| crystal | space group | system | theory | remark | result | experiment |
|---|---|---|---|---|---|---|
| copper | Fm-3m, cubic | - | PW91 | - | N(E_F) 0.296 states/eV per atom; mean Fermi velocity ⟨v_F⟩ 11.03 10⁵ m/s | - |
| cubic rhenium trioxide | - | - | GGA-PBEsol | - | volume per atom 13.4 Å3/atom | volume 13.02 Å³/atom (diffraction) |
| rock-salt rubidium chloride | - | - | GGA-PBEsol | - | compression modulus 17 GPa | bulk modulus 15.6 GPa (rocksalt, 293 K) |
| NbTiO4 | P4/mmm, tetragonal | - | MACE-MPA-0 (machine-learned potential) | - | compression modulus 240 GPa | - |
| Fe2Co3Ni3 | P-4m2, tetragonal | - | MEAM (force field) | without LO-TO splitting | highest-frequency Γ mode without LO–TO splitting 301 1/cm | - |
| LaIn3 | Pm-3m | - | GGA-PBEsol | - | DOS within ~0.2 eV of E_F 0.525 states/eV per atom; G_Hill 32.88 GPa; Young's modulus (Voigt–Reuss–Hill average) 83.09 GPa; c11 97.40 GPa; c12 39.17 GPa; c44 35.65 GPa | - |
| Co3PtSi8 | C2/m, monoclinic | lattice fixed to that of Co3NiSi8 | GGA-PBEsol | - | DOS within ~0.4 eV of E_F 0.251 states/eV per atom | - |
| ZrSn2N4 | R3m, rhombohedral | - | GGA-PBEsol | without LO-TO splitting | highest-frequency Γ mode without LO–TO splitting 766 1/cm | - |
| W2S3Se | - | nanosheet | HSE06 hybrid DFT | - | calculated VBM–CBM gap 2.37 eV | - |
| Hf2SSe3 | P-3m1, trigonal | +1% biaxial strain parallel to (0001) | CHGNet 0.3.0+D3(BJ) (machine-learned potential) | - | volume per atom 23.4 Å3/atom | - |
| Li2TaNbO6 | Pmm2, orthorhombic | - | BLYP | - | calculated min. direct gap 1.926 eV | - |
| TaNb3Se8 | P2/m, monoclinic | +1.5% [100] uniaxial strain | GGA-PBEsol | - | d_max from Nb to its first coordination shell 2.611 angstrom | - |
| Bi2PbSnO6 | Pmm2, orthorhombic | - | GGA-PBEsol | - | volume per atom 16.7 Å3/atom | - |
| HfSeTe | P6_3mc, hexagonal | - | rev-vdW-DF2 | - | E_form -0.93 eV/atom | - |
| LaLuO3 | P21/m | - | GGA-PBE | - | electron effective mass 1.37 mₑ | - |
| W4SSe7 | Pm, monoclinic | - | PBE+D3(BJ) | - | volume per atom 19.6 Å3/atom | - |
| gallium(II) sulfide | - | nanosheet, strained +2.4% along both in-plane axes | PET-OMat-S (machine-learned potential) | - | lowest optical phonon frequency at Γ (imaginary shown as negative) 71.26 1/cm | - |
| BaCuGaP2 | I-4m2 | - | SevenNet-0 (machine-learned potential) | - | compression modulus 49 GPa | - |
| Ge3Si2C | P3m1 | +2% biaxial strain in the (11-20) plane | PET-OMat-S (machine-learned potential) | - | strain energy per atom 8.231 meV per atom; mean in-plane stress σ_∥ (positive = tensile) 3.432 GPa | - |
| MgZnO2 | C2/m, monoclinic | - | HSE06@PBE | - | calculated min. direct gap 4.221 eV | MgZnO2 (alloy, P63mc): band gap 4.5 eV (film) |
| AuSbS2 | P3m1, trigonal | under 0.5 GPa pressure | GGA-PBE | - | volume per atom 26.6 Å3/atom | - |
| zinc silicon nitride | R3m, rhombohedral | -2.4% biaxial strain parallel to (0001) | GGA-PBEsol | without LO-TO splitting | highest-frequency Γ mode without LO–TO splitting 1029 1/cm | - |
| TaNb4CN4 | P-6m2, hexagonal | - | GGA-PBE | - | calculated VBM–CBM gap 0.00 eV | - |
| Au2ZnSnTe4 | I-42m | - | PET-OMat-S (machine-learned potential) | - | E_form -0.19 eV/atom | - |
| SnGeO2 | P4/nmm | - | HSE06@PBE | - | calculated min. direct gap 2.634 eV | - |
| Sr2HfCrO6 | P4/mmm, tetragonal | - | GGA-PBEsol | - | magnetic moment 0.20 μB/atom | - |
| GaAl2 | P-3m1 | - | GGA-PBE | - | lattice constant a 2.892 angstrom; c lattice constant 7.086 angstrom; mass density 4.000 g cm⁻³; ⟨d_NN⟩ 2.872 angstrom | - |
| gamma-nickel | - | - | GGA-PBEsol | - | DOS within ~0.2 eV of E_F 1.675 states/eV per atom; mean Fermi velocity ⟨v_F⟩ 2.790 10⁵ m/s; spin polarization near E_F -79.83 %; G_Hill 105.7 GPa; Young's modulus (Voigt–Reuss–Hill average) 274.4 GPa; c11 312.5 GPa | shear modulus 76 GPa (electroformed), Young's modulus 210 GPa (298 K), C11 250 GPa (298 K) |
| Fe2PtNi9 | Cmmm | +1.6% uniaxial strain along [100] | PET-OMat-S (machine-learned potential) | - | volume per atom 11.5 Å3/atom | - |
| Hg3Zn5S8 | Pm, monoclinic | +3% axial strain along [010] at fixed cross-section | PET-OMAD-S (machine-learned potential) | - | strain energy per atom 5.704 meV per atom; σ (uniaxial, tension positive) 2.805 GPa | - |
| WMoS4 | R3m, rhombohedral | +2.4% biaxial strain parallel to (0001), zero out-of-plane strain | GFN1-xTB (tight binding) | doubtful: it relaxed to a cell whose proportions differ from the given one's by over 8% | electron effective mass 0.79 mₑ | - |
| Ti2TaC2Si | P63mc | - | GGA-PBE | - | E_form -0.79 eV/atom | - |